We ran MACE-MPA-0 (machine-learned potential) on NaCl-type indium monoselenide and found that its incompressibility is 34 GPa. As measured, InSe (Fm-3m) has a bulk modulus of 51.2 GPa (rock-salt, high-pressure phase, equation of state extrapolated to zero pressure, powder XRD).

We ran r2SCAN meta-GGA on an atomically thin sheet of GaIn5S6 (remark: doubtful) and found that its ionization potential is 6.6 eV.

When KRbS3 (100) (Cmc21) (d_slab = 7.4 Å) is calculated with HSE06@PBE, the ionization potential is 5.2 eV.

We ran PET-MAD-S 1.6+D3(BJ) (machine-learned potential) on CaBaF4 (11-20) (R-3m) (d_slab = 10.3 Å) and found that its surface energy σ is 0.6 J/m2.

When Sn3Si5 (Amm2) is calculated with r2SCAN meta-GGA, the incompressibility is 69 GPa.

We ran DFT (PBEsol) on AlGaIn2Sb2As2 (Pmm2) and found that its average distance from As to its 4 nearest neighbors is 2.585 angstrom.

We ran DFT (PBE) on Ti3CN2 (P21/m) and found that its a-axis length is 5.244 angstrom, its lattice parameter b is 3.023 angstrom, its c-axis lattice parameter is 7.406 angstrom, its mass density is 5.195 g/cc, its mean NN distance is 2.123 angstrom and its angle β between the conventional lattice vectors a and c is 90.00 deg.

When AlGa2As3 (11-20) (P3m1) (d_slab = 4.0 Å) is calculated with PBE+D3, the calculated minimum direct energy gap is 1.830 eV.

When Al2GaAsSb2 (11-20) (P3m1) (d_slab = 4.3 Å) is calculated with DFT (PBE), the calculated band gap is 1.5 eV.

We ran DFT (PBEsol) on Pd2CaSi2 (I4/mmm) and found that its a-axis length is 4.161 angstrom, its c-axis lattice parameter is 9.853 angstrom, its mass density is 6.017 g/cc, its mean NN distance is 2.562 angstrom and its minimum interatomic distance is 2.378 angstrom. Measurements on it find a = 4.22, c = 9.77 Å.

We ran MACE-MPA-0 (machine-learned potential) on Cu4Ni (C2/m) and found that its G_VRH is 53.58 GPa and its E_Hill is 142.6 GPa.

When TiZrSi2 (010) (Pmn21) (d_slab = 20.1 Å) is calculated with DFT (PBEsol), the work function Φ is 2.7 eV.

When AlSc2N3 (100) (Cmc21) (d_slab = 16.0 Å) is calculated with DFT (PBEsol), the calculated minimum direct energy gap is 0.894 eV.

We ran DFT-LDA on ScYN2 (010) (C2/m) (d_slab = 6.6 Å) and found that its ionization potential is 3.0 eV.

When a neutral bismuth-on-germanium antisite defect (Bi_Ge) in GeBi2Te4 (R-3m) (28-atom host supercell, chemical potentials taken from the elemental phases) is calculated with SevenNet-0 (machine-learned potential) (remark: doubtful: it includes the strain energy of another functional's geometry), the formation energy is -0.1 eV.

We ran rSCAN on lithium hydrosulfide (Pmc21) and found that its calculated width of the largest electronic gap close to E_F is 3.894 eV and its calculated ε(lowest unoccupied) − ε(highest occupied) is 3.894 eV.

We ran DFT (PBEsol) on the (100) surface of HfZrSi2 (Pmn21) (5.6 Å film) and found that its mean NN distance is 2.527 angstrom, its height difference between the highest and lowest nuclei in the film is 3.953 angstrom and its minimum interatomic distance is 2.405 angstrom.

We ran DFT (PBE) on Ti2SiGe (010) (C2/m) (d_slab = 7.3 Å) and found that its electronic DOS in a window of about ±0.2 eV centered on the Fermi energy is 0.832 states/eV per atom.

When a sheet of GeSb2Se2Te2 (R3m) (2 layers) is calculated with r2SCAN+rVV10 (remark: doubtful), the work function Φ is 4.8 eV.

When baddeleyite (zirconia) is calculated with r2SCAN meta-GGA (remark: doubtful: it includes the strain energy of another functional's geometry), the E_form is -3.8 eV/atom. Experimentally, ZrO2 (P21/c) has a formation enthalpy of -263.1 kcal/mol (monoclinic, 298 K).

When Ni2Rh3 (C2/m) is calculated with MACE-MPA-0 (machine-learned potential), the lowest ω_opt(Γ) (< 0 if imaginary) is 118.6 1/cm.

When a sheet of In2SeS (P-3m1) (1 layer) is calculated with PBE+D3, the energy of cleavage is 0.3 J/m2.

When the (110) surface of CoNiB (Fmmm) (5.3 Å film) is calculated with DFT (PBEsol), the electronic DOS in a window of about ±0.2 eV centered on the Fermi energy is 1.048 states/eV per atom, the spin polarization ratio near the Fermi energy is -42.02 % and the max. atomic spin moment m_s is 1.034 μ_B.

When BiSbSe3 (R3m) is calculated with PBE+D3(BJ), the volume is 27 Å3/atom.

When the (001) surface of Li (Fm-3m) (15.1 Å film) is calculated with DFT (PBEsol), the surface energy σ is 0.5 J/m2.

We ran PET-OMAD-S (machine-learned potential) on neutral lithium at an interstitial site (Li_i) in indium phosphide (I-4m2) (In-rich chemical potentials, 32 atoms per supercell, biaxial ε_∥ = +2% in (001)) and found that its formation energy is -0.9 eV.

When Sn8AuPd (100) (C222) (d_slab = 13.2 Å) is calculated with r2SCAN meta-GGA, the surface energy σ is 0.6 J/m2.

We ran PET-OMAD-S (machine-learned potential) on cubic cesium lead bromide and found that its E_form is -1.4 eV/atom.

We ran PBE+D3(BJ) on a sheet of NbSeSBr2 (P-1) (1 layer) and found that its calculated minimum direct energy gap is 1.492 eV.

We ran rSCAN on Ge3Si5C4 (Pm) and found that its electronic DOS in a window of about ±0.4 eV centered on the Fermi energy is 0.160 states/eV per atom.

When a sheet of NiO8Cl2 (R-3) (1 layer) is calculated with LDA+U, the max. atomic spin moment m_s is 1.703 μ_B.

We ran revPBE on Sn2La (100) (Cmmm) (d_slab = 6.8 Å) and found that its work function Φ is 3.3 eV.